Simulation summary

r2SCAN0 predicts that monoclinic RbBiGeS4 (space group P2_1/c) (at the r2SCAN+rVV10 geometry) has a computed energy gap of 3.43 eV. Experiment gives RbBiGeS4 (monoclinic) a band gap of 2.23 eV.
HSE06 hybrid DFT predicts that cubic CdTe has a computed energy gap of 1.49 eV. In the lab, it shows a band gap of 1.5 eV (zinc blende).
QSGW predicts that β-SrCN2 (r2SCAN-optimized structure) has a computed energy gap of 6.72 eV.
HSE06 hybrid DFT gives wurtz-kesterite Li2ZnSnSe4 (r2SCAN-optimized structure) a computed energy gap of 2.56 eV. As measured, it has a band gap of 2.0 eV (monoclinic).
DD-RSH-CAM with spin-orbit coupling gives Na2CdGe2S6 (space group Cc) (on the r2SCAN structure) a computed energy gap of 4.35 eV.
B3LYP predicts that Ca5(BO3)3F (space group Cm) (on the r2SCAN structure) has a computed energy gap of 6.39 eV.
HSE06 hybrid DFT gives monoclinic Li2CO3 a computed energy gap of 7.26 eV. As measured, Li2CO3 (C2/c) has an optical gap of 7.5 eV (roughly, between 7.1 and 7.6 eV by the onset's assumed shape, at 295 K, by reflection electron energy loss spectroscopy).
HSE06 hybrid DFT gives cubic ScF3 a computed energy gap of 8.79 eV.
PBE0 gives M'-YTaO4 a computed energy gap of 6.53 eV. Experimentally, it has an optical gap of 5.1 eV (at an unstated temperature, from absorption and luminescence, on a powder).
B3LYP gives Bi4GeTe7 (space group P-3m1) (remark: it relaxed far from the starting structure) a computed energy gap of 1.52 eV. Experiment gives Bi4GeTe7 (P-3m1) a band gap of 0.21 eV (electrical resistivity).
TASK gives PtAs2 (space group Pa-3) (on the r2SCAN structure) a computed energy gap of 0.46 eV. Experimentally, it has a band gap of 0.5 eV (polycrystal, thermal gap, approximate, sintered sample, resistivity vs temperature).
rev-vdW-DF2 gives δ-AlO(OH) (space group Pmn2_1) a computed energy gap of 5.91 eV.
BLYP gives monoclinic Li2WO3(TeO3) (space group P2_1/c) a computed energy gap of 3.62 eV.
QSGW with the vertex predicts that beta-Ga2Se3 (r2SCAN-optimized structure) has a computed energy gap of 2.63 eV. When it is measured, the band gap is 2.28 eV (optical absorption edge).
HISS predicts that orthorhombic Ba2SmInSe5 (space group Cmc2_1) (at the r2SCAN+rVV10 geometry) (remark: 4f levels left out) has a computed energy gap of 2.33 eV.
LAK predicts that NaCl-type HoN (remark: 4f levels left out) has a computed energy gap of 0.68 eV. Measurements on HoN (Fm-3m) find a smallest direct gap of 1.48 eV (film, optical spectroscopy).
r2SCAN0 predicts that zinc-blende AlAs (space group F-43m) (on the r2SCAN structure) has a computed energy gap of 2.95 eV. Measurements on AlAs (F-43m) find a band gap of 2.2 eV (0 K).
DD-r2SCANH with spin-orbit coupling gives triclinic Ba2B10O17 (space group P-1) (r2SCAN-optimized structure) a computed energy gap of 9.80 eV.
PBE0 gives tetrahedrite Cu12Sb4S13 a computed energy gap of 0.00 eV.
r2SCAN0 gives ZnCr2Se4 (space group Fd-3m) a computed energy gap of 2.18 eV. As measured, it has an optical gap of 1.28 eV (spinel, absorption edge).
r2SCAN+D4 predicts that orthorhombic Cs2Ba3(P2O7)2 (space group P2_12_12_1) has a computed energy gap of 5.60 eV.
LC-ωPBE predicts that spinel Sn3N4 (r2SCAN-optimized structure) has a computed energy gap of 6.84 eV. In the lab, it shows a band gap of 1.55 eV (γ, spinel).
G0W0@r2SCAN gives hexagonal Pr3Ga3Ge2O10S3 (space group P-62c) (r2SCAN-optimized structure) (remark: 4f levels left out) a computed energy gap of 5.28 eV.
G0W0@r2SCAN, plus r2SCAN's shift by spin-orbit coupling gives orthorhombic SrIn2O4 (space group Pnma) (r2SCAN-optimized structure) a computed energy gap of 3.86 eV. In experiments on it, the band gap is 3.67 eV (orthorhombic, powder, diffuse reflectance).